Compound	Symmetry	Case	Method	Remark	Result	measured
fcc Sc	-	-	PET-MAD-S 1.6 (machine-learned potential)	-	cell volume per atom 25.4 Å^3/atom	volume 23.41 Å³/atom (diffraction)
Au	Im-3m	Hf substituting for Au, 1 in 32	PBEsol	-	density of states within about 0.4 eV of the Fermi energy 0.281 states/eV per atom	-
CaCl₂(110)	Fm3̄m, no. 225	7.0 Å film	rev-vdW-DF2	-	calculated Eg^dir 3.958 eV	bulk CaCl2 (Pnnm): band gap 10.5 eV (single crystal, XPS and quantum yield)
CsNiCl₃	P6₃/mmc, no. 194	Csᵢ⁰ defect, 30-atom cell	PBEsol	-	calculated widest gap in the density of states around EF 0.310 eV; calculated HOMO-LUMO gap 0.037 eV	undoped CsNiCl3 (P63/mmc): optical gap 3.51 eV (powder, diffuse reflectance)
ZnSiPAs	R3m, no. 160	Bi(Zn) defect, 1 in 7	PBE	-	density of states within about 0.4 eV of the Fermi energy 0.313 states/eV per atom	-
In3TeSeS	-	sheet	r2SCAN+D4	doubtful	electron affinity 4.30 eV	-
211 MAX phase Zr₂AlC	-	N(C) defect, 1 in 8	SevenNet-l3i5 (machine-learned potential)	-	substitutional energy -1.78 eV	-
Ni₂Al₅	R3̄m, no. 166	-	PET-OMat-S (machine-learned potential)	-	B0 110 GPa	-
MnP-type CrP	Pnma	-	LDA	-	density of states within about 0.2 eV of the Fermi energy 0.812 states/eV per atom	-
IrCu₂Al₃	Cmmm, no. 65	-	PBEsol	-	elastic Debye temperature θD 397.1 K	-
Li₂BaSi(100)	Pmmn, no. 59	7.0 Å film	MACE-MPA-0 (machine-learned potential)	-	surface energy γ 0.60 J/m2	-
matlockite-type SrFCl(100)	P4/nmm, no. 129	4.2 Å film	MACE-MPA-0 (machine-learned potential)	-	surface energy γ 0.19 J/m2	-
Ga₂AlP₃	P3m1, no. 156	V(Al)⁰ defect, 24-atom cell, from the pure elements	PBEsol	doubtful: it includes the strain energy of another functional's geometry	formation energy 4.73 eV	-
IrSn₂	Fm3̄m, no. 225	Cd(Sn) defect, 1 in 16	PBE	-	density of states within about 0.4 eV of the Fermi energy 0.457 states/eV per atom	-
AlCl₃	-	Cd(Al) defect in a sheet, 1 in 8	PBE	-	unit-cell parameter a 6.107 Å; thickness between the outermost atoms 2.858 Å; average distance from the impurity site to the 6 nearest atoms 2.598 Å; areal strain based on area per atom 2.854 %	-
Y₂Te₅	P2₁/m, no. 11	-	LDA	-	density of states within about 0.4 eV of the Fermi energy 0.229 states/eV per atom	-
In₂Al₃P₂As₃	R3m, no. 160	-	SevenNet-l3i5 (machine-learned potential)	-	C44 27.32 GPa	-
La₃LuTe₁₂	-	two-dimensional structure	SevenNet-0 (machine-learned potential)	-	formation energy -1.05 eV per atom	-
AlB₅N₆	R3, no. 146	O(N) defect (site 1 of 4), 1 in 24	LAK	-	total spin moment per cell 1 μB; largest atomic spin magnetic moment 0.374 μB	-
AuAg₃(0001)	P6₃/mmc, no. 194	7.1 Å film	PBEsol	-	calculated band gap 0.00 eV	-
TiMoS₂Se₂	P3m1, no. 156	Se(S)⁰ defect (site 4 of 4), 36-atom cell, from the pure elements	MACE-MPA-0 (machine-learned potential)	doubtful: it includes the strain energy of another functional's geometry	formation energy 0.41 eV	-
TiSiC₂(112̄0)	P6₃mc, no. 186	6.5 Å film	PBE	-	surface energy γ 1.94 J/m2	-
cubic CdTe(110)	-	9.2 Å film	PBE	-	electron affinity 3.70 eV	CdTe (zinc blende, F-43m): electron affinity 4.3 eV
WMo₂(001)	Fmmm, no. 69	6.6 Å film	r2SCAN	-	work function Φ 4.69 eV	-
Ni2GaAs	Pmc21	(010) surface, 5.7 Å film	PBEsol	-	work function Φ 4.73 eV	-
Mo₃GeSi₅	Fmm2, no. 42	-	LDA	-	density of states within about 0.4 eV of the Fermi energy 0.138 states/eV per atom	-
MoPt₂Si₃	Pmc2₁, no. 26	-	SCAN	-	density of states within about 0.4 eV of the Fermi energy 0.193 states/eV per atom	-
Ni₂GeSi(100)	Pmn2₁, no. 31	5.1 Å film	RPBE	-	density of states within about 0.2 eV of the Fermi energy 0.488 states/eV per atom	-
WRuO₄(100)	P4̄2₁m, no. 113	9.5 Å film	PBE	doubtful: it includes the strain energy of another functional's geometry	surface energy γ 1.22 J/m2	-
HfZr₃O₈	I4̄2m, no. 121	-	HSE06	-	calculated widest gap in the density of states around EF 5.796 eV; calculated HOMO-LUMO gap 5.796 eV	-
ZrO2	P42/nmc	(100) surface, 7.2 Å film	PBE	-	ionization potential (IP) 5.95 eV	-
Si₄C₃Sn	P3m1, no. 156	-	WC	-	density of states within about 0.4 eV of the Fermi energy 0.135 states/eV per atom	-